Computed values

DFT (r2SCAN) predicts that a (131)-oriented surface of ScNi4Si (scandium nickel silicide) (Cmmm) (no spin) has a surface formation energy of 2.11 J/m².

DFT (r2SCAN) predicts that the Ba-Pt-Ga compound BaPtGa (P-6m2) has a total magnetic moment per atom of 0.00 μ_B/atom.

G0W0 with the Bethe-Salpeter equation (from r2SCAN) predicts that Sc3RhS6 (scandium rhodium sulfide) (R3) has a G0W0-BSE energy of the first direct exciton of 1.79 eV and a theoretical Eb of the optical-gap exciton of 0.13 eV.

In the lab, AgAlS2 (P3m1) shows a volume of 18.14 Å³/atom (diffraction). r2SCAN+rVV10 predicts that silver aluminum disulfide (AgAlS2) (Pna2_1) (no spin) has a cell volume per atom of 21.0 A^3/atom.

DFT (r2SCAN) predicts that Cs2SiP2 (Ibam) has a total magnetic moment per atom of 0.00 μ_B/atom.

DFT (r2SCAN) predicts that interstitial C in Ta6Pd16Si7 (Fm-3m) has a binding energy (BE) of one additional C atom of 2.90 eV, a change in cell volume induced by one extra carbon atom of 0.2 Å^3 and a C-induced change in net cell magnetic moment (one atom added) of 0.00 μB.

DFT (r2SCAN) predicts that the Ba-Pd-Pt compound BaPdPt2 (R-3m) has a shear modulus of elasticity of 46 GPa and a Young's modulus of elasticity of 123 GPa.

DFT (r2SCAN) gives the Mg-Rh-Pd-Pb compound Mg5RhPd5Pb (P4/nmm) a density ρ of 8.22 g/cm³, an energy relative to competing phases of 47 meV/atom, a cohesive energy of 3.69 eV per atom and an electronic density of states at the Fermi level N(EF) of 0.49 per eV per atom.

DFT (r2SCAN) predicts that the La-Pd-Hg compound LaPd5Hg2 (I4/mmm) has a density ρ of 12.24 g/cm³, an energy relative to competing phases of 81 meV/atom, a cohesive energy of 3.66 eV per atom and an electronic density of states at the Fermi level N(EF) of 0.42 per eV per atom.

DFT (r2SCAN) gives a (100)-oriented surface of Y4Ge3 (yttrium germanide) (I-43d) a surface formation energy of 1.27 J/m².

an optimally tuned hybrid (PBE-based, with a spin-orbit correction) gives CaMg2Zr3N6 (calcium magnesium zirconium nitride) (Fddd) a min. direct gap minus Eg (optimally tuned hybrid DFT) of 0.00 eV.

r2SCAN+rVV10 predicts that a (01-18)-oriented surface of CsNaLu2Te4 (cesium sodium lutetium telluride) (R-3m) has an EA (semi-local DFT) of 2.97 eV and a semi-local DFT ionization potential (IP) of 4.48 eV.

DFT (r2SCAN) gives YCuTh2O5Se (P4/nmm) a total magnetic moment per atom of 0.00 μ_B/atom.

r2SCAN+rVV10 predicts that Cs2HgSe (cesium mercury selenide) (Fm-3m) has a cell volume per atom of 38.4 A^3/atom.

DFT (r2SCAN) gives CuTcO4 (I-4) a shear modulus of elasticity of 3 GPa and a Young's modulus of elasticity of 7 GPa.

DFT (r2SCAN) predicts that the Zr-Rh-In-Al compound Zr7RhInAl (P4/mmm) has a density ρ of 7.04 g/cm³, an energy relative to competing phases of 30 meV/atom, a cohesive energy of 5.50 eV per atom and an electronic density of states at the Fermi level N(EF) of 0.75 per eV per atom.

DFT (r2SCAN) gives the Au-In-Al-Sn compound Au2InAl2Sn (P4/nmm) a density ρ of 8.98 g/cm³, an energy relative to competing phases of 36 meV/atom, a cohesive energy of 3.59 eV per atom and an electronic density of states at the Fermi level N(EF) of 0.23 per eV per atom.

a fit to the RPA's screening (on r2SCAN's bands) gives aluminium monotelluride (AlTe) (P-3m1) a screening parameter of 1.13 Å⁻¹.

r2SCAN+U gives a (010)-oriented surface of Co3V8O24 (cobalt vanadium oxide) (P-1) (on: anion) an energy of adsorption Ead of H bound to an anion of -2.21 eV.

DFT (r2SCAN) predicts that a neutral vacant nickel site (Va(Ni)) in Pt-Ni-Al compound Pt2NiAl (P4/mmm) has a vacancy-induced change in total magnetic moment of -0.53 μB.

r2SCAN+U predicts that Ni2GeO4 (Imma) has an elongation of the Wulff shape of 1.07, an area fraction of the dominant facet family in the Wulff shape of 40 %, a Wulff-shape surface energy Σγ_hkl A_hkl/ΣA_hkl of 1.67 J/m², a formation energy of a 5 nm nanoparticle of -1.434 eV per atom and a particle sphericity from the Wulff construction of 0.94.

r2SCAN+rVV10 predicts that MnTe2 (P-3m1) has a total magnetic moment per atom of 1.05 μ_B/atom.

DFT (r2SCAN) predicts that BaFe2As2 (I4/mmm) has a total magnetic moment per atom of 0.00 μ_B/atom.

DFT (r2SCAN) gives the (10-1) surface of NaCu2O4 (P2/c) a surface formation energy of 0.18 J/m².